Compound; Symmetry; Case; Functional; Result; observed
NiAs-type magnesium telluride; P6_3/mmc, no. 194; -; r2SCAN+rVV10; "density 4.84 g/cm³; cohesive energy 3.15 eV/atom"; "MgTe (phase not stated): cohesive energy 571 kJ/mol (heats of formation); MgTe (wurtzite, P63mc): density 3.85 g/cm³"
LaAgBiSb3O11; P23; -; DFT-r2SCAN; magnetic moment 0.0 μB per atom; -
RbRuF4; Amm2; -; DFT-r2SCAN; volume 17 Å³ per atom; -
K3Pd8Hg; P63/mmc; -; DFT-r2SCAN; "density 8.17 g/cm³; energy above competing phases 47 meV/atom; cohesive energy 3.06 eV/atom; states at Fermi level 0.63 per eV per atom"; -
cubic calcium scandium oxide; Fd-3m, no. 227; -; r2SCAN, at 300 K with vibrations; volume at 300 K with vibrations by r2SCAN 13.46 Å³ per atom; CaSc2O4 (Pnma): volume 11.80 Å³/atom (diffraction)
monoclinic CuMg7Hg23BS32; Cm, no. 8; -; HSEsol; "density 6.47 g/cm³; energy above competing phases 38 meV/atom"; -
tetragonal BaLaPd4GeSi3; P4/mmm, no. 123; -; DFT-r2SCAN; volume 20 Å³ per atom; -
rhombohedral Fe-Al compound Fe6Al7; R-3m, no. 166; (02-21) surface plane; DFT-r2SCAN; surface energy 2.0 J/m²; -
trigonal tantalum molybdenum nitride TaMoN2; P3m1, no. 156; -; DFT-r2SCAN; magnetic moment 0.0 μB per atom; -
orthorhombic palladous chloride; Pnnm, no. 58; (110) surface plane, slab: large; the study of adsorption in HSE06+D4 (starting from r2SCAN's structures); adsorption energy of CO by HSE06+D4 -0.10 eV; -
orthorhombic Sc3CO2; Immm, no. 71; (130) surface plane; DFT-r2SCAN; work function 1.9 eV; -
monoclinic thallium niobium vanadium oxide Tl2NbV5O16; P2_1/m, no. 11; -; DFT-r2SCAN; formation energy -2.4 eV per atom; -
tetragonal calcium zinc oxide Ca4ZnO5; I4/m, no. 87; -; DFT-r2SCAN; "density 3.92 g/cm³; energy above competing phases 65 meV/atom; cohesive energy 5.24 eV/atom"; -
CdSnN2; Pna21; -; DFT-r2SCAN; formation energy 0.1 eV per atom; -
tetragonal Sr4Ti2GeO10; I4/mmm, no. 139; -; DFT-HSE06; "theoretical least direct gap 3.85 eV; theoretical band gap with spin-orbit coupling 3.34 eV; density 5.40 g/cm³; energy above competing phases 47 meV/atom"; -
orthorhombic indium aluminum nitride InAl2N3; Cmc2_1, no. 36; -; DFT-r2SCAN; volume 12 Å³ per atom; -